{"formula": "CrVO4-type PVO4", "sg": "Cmcm", "case": "spins ferromagnetic", "xc": "DFT-PBEsol", "computed band gap [eV]": 0.0}
{"formula": "In4Al2NSb5", "sg": "P3m1", "xc": "DFT-r2SCAN", "V/N [Å3/atom]": 30}
{"formula": "Hg3ZnSe2TeS", "sg": "Pm, monoclinic", "case": "+1% biaxial strain in the (001) plane", "xc": "MACE-MPA-0 (machine-learned potential)", "strain energy [meV/atom]": 1.199, "⟨σ_∥⟩ (tension positive) [GPa]": 0.639}
{"formula": "w-BN", "sg": "P63mc", "xc": "DFT-PBE", "⟨ε_∞⟩": 4.585, "zero-frequency electronic refractive index (directional average)": 2.141, "birefringence (n_e − n_o)": 0.037, "measured": "BN (4-coordinated): refractive index 2.117 (at 589 nm); BN (hexagonal layered (hBN), P63/mmc): size of the birefringence 0.9 (single crystal, at 250 nm, optically negative, imaging spectroscopic ellipsometry); BN (phase not stated): electronic permittivity 4.5"}
{"formula": "rhombohedral BaTiO3", "sg": "R3m", "xc": "DFT-PBE", "remark": "without LO-TO splitting", "highest-frequency Γ mode without LO–TO splitting [1/cm]": 539, "measured": "highest zone-centre phonon 522 cm⁻¹ (single crystal, Raman scattering)"}
{"formula": "InGa5N6", "sg": "R3, rhombohedral", "case": "+1.6% biaxial strain in the (11-20) plane", "xc": "DFT-PBE", "V/N [Å3/atom]": 13}
{"formula": "In6As5Sb", "sg": "P3m1", "xc": "GFN1-xTB (tight binding)", "remark": "without LO-TO splitting", "highest-frequency Γ mode without LO–TO splitting [1/cm]": 237}
{"formula": "Ge2N2O", "sg": "Cc, monoclinic", "case": "+1% uniaxial strain along [010], other dimensions held", "xc": "optB86b-vdW", "hole eff. mass (directional harmonic avg.) [mₑ]": 1.868}
{"formula": "Fe2Co3Ni3", "sg": "P4mm, tetragonal", "xc": "DFT-PBEsol", "density ρ [g/cc]": 9.121, "mean nearest-neighbour distance [angstrom]": 2.453, "lattice parameter a [angstrom]": 3.488, "unit-cell parameter c [angstrom]": 6.952, "average distance from the Ni site to its 12 nearest neighbors [angstrom]": 2.467}
{"formula": "LiCa2Tl", "sg": "Fm-3m", "xc": "DFT-PBE", "average DOS within approximately ±0.2 eV of the Fermi level [states/eV per atom]": 0.519, "Fermi velocity averaged over the Fermi surface [10⁵ m/s]": 3.510}
{"formula": "Ca3SnI8", "sg": "P3m1, trigonal", "case": "on the lattice of Pb3SnI8", "xc": "LDA (VWN)", "computed E_g (direct) [eV]": 2.087}
{"formula": "K2Zn6O7", "sg": "P42/mnm, tetragonal", "case": "-0.8% biaxial strain in the (001) plane", "xc": "DFT-r2SCAN", "strain energy [meV/atom]": 0.711, "⟨σ_∥⟩ (tension positive) [GPa]": -1.043}
{"formula": "LaNbO4", "sg": "P2/c", "xc": "AM05", "V/N [Å3/atom]": 14, "measured": "LaNbO4 (C2/c): volume 13.95 Å³/atom (diffraction)"}
{"formula": "BaPbSn2O6", "sg": "Amm2", "xc": "vdW-DF-C09", "V/N [Å3/atom]": 14}
{"formula": "Se3Cl2", "sg": "P21/c, monoclinic", "case": "+2.4% uniaxial strain along [100]", "xc": "PET-MAD-S 1.6+D3(BJ) (machine-learned potential)", "strain energy [meV/atom]": 0.949, "uniaxial stress (tension positive) [GPa]": 0.458}
{"formula": "Au2BiGaO4", "sg": "P-3m1, trigonal", "xc": "DFT-r2SCAN", "V/N [Å3/atom]": 15}
{"formula": "Si2P2O", "sg": "Cmc21", "case": "+1% biaxial strain in the (001) plane", "xc": "DFT-PBE", "V/N [Å3/atom]": 19}
{"formula": "In2Te5", "sg": "I4/m, tetragonal", "case": "+2.25% uniaxial strain along [001]", "xc": "DFT (LDA)", "strain energy [meV/atom]": 2.764, "uniaxial stress (tension positive) [GPa]": 1.192}
{"formula": "LaFe2Ge2", "sg": "I4/mmm, tetragonal", "xc": "PET-OMat-S (machine-learned potential)", "heat of formation [eV atom⁻¹]": -0.5}
{"formula": "BaPbZr2O6", "sg": "I4mm, tetragonal", "case": "+1.6% biaxial strain in the (001) plane, other dimensions held", "xc": "DFT-r2SCAN", "computed band gap [eV]": 3.8}
{"formula": "V3RuCo2Si3", "sg": "Imm2, orthorhombic", "case": "+2.4% biaxial strain in the (001) plane, other dimensions held", "xc": "DFT-PBEsol", "average DOS within approximately ±0.2 eV of the Fermi level [states/eV per atom]": 0.554, "strain energy [meV/atom]": 19.82, "⟨σ_∥⟩ (tension positive) [GPa]": 9.174}
{"formula": "Pd6Ge2Si", "sg": "P-6, hexagonal", "xc": "MACE-MPA-0 (machine-learned potential)", "VRH shear modulus G [GPa]": 41.82, "modulus of elasticity (Hill average) [GPa]": 114.6, "elastic constant C11 [GPa]": 201.5, "elastic constant C12 [GPa]": 124.4, "elastic constant C13 [GPa]": 133.0, "elastic constant C33 [GPa]": 155.1}
{"formula": "Al3PAs2", "sg": "I-4m2, tetragonal", "xc": "DFT-PBEsol", "V/N [Å3/atom]": 22}
{"formula": "Ta2O5", "sg": "Cmmm, orthorhombic", "case": "-1.5% uniaxial strain along [001]", "xc": "HSE06@PBE", "computed E_g (direct) [eV]": 4.664, "measured": "unstrained Ta2O5 (Amm2): band gap 4.0 eV (powder, diffuse reflectance)"}
{"formula": "ZrSnSe4", "sg": "P-3m1, trigonal", "case": "+2% biaxial strain in the (0001) plane", "xc": "PBE0", "computed band gap [eV]": 1.6}
{"formula": "ZrVSi4", "sg": "P2", "xc": "MACE-MPA-0 (machine-learned potential)", "V/N [Å3/atom]": 15}
{"formula": "GaBPAs", "sg": "P3m1, trigonal", "case": "-2.4% biaxial strain in the (0001) plane", "xc": "r²SCAN+D4", "V/N [Å3/atom]": 16}
{"formula": "Ni2Zn2SbAs", "sg": "P4mm", "xc": "SevenNet-l3i5 (machine-learned potential)", "heat of formation [eV atom⁻¹]": -0.1}
{"formula": "ZrBr4", "sg": "P2/c", "case": "+3% biaxial strain in the (001) plane", "xc": "GW (G0W0@PBE)", "computed band gap [eV]": 4.9}
{"formula": "hcp Sr", "xc": "AM05", "V/N [Å3/atom]": 54, "measured": "Sr (Fm-3m): volume 56.32 Å³/atom (diffraction)"}
{"formula": "Ta2W", "sg": "Fmmm, orthorhombic", "case": "+0.75% uniaxial strain along [100]", "xc": "DFT-PBEsol", "lattice parameter a [angstrom]": 3.245, "length of lattice vector b [angstrom]": 4.602, "unit-cell parameter c [angstrom]": 13.59, "density ρ [g/cc]": 17.86, "mean nearest-neighbour distance [angstrom]": 2.753, "distance from tungsten to the closest atom in its first coordination shell [angstrom]": 2.753}
{"formula": "hcp Co", "sg": "P63/mmc, hexagonal", "case": "+2% uniaxial strain along [0001], other dimensions held", "xc": "DFT-PBEsol", "net spin moment [μB/atom]": 1.6, "measured": "unstrained Co (P63/mmc): saturation moment per atom 1.715 μB (extrapolated to 0 K)"}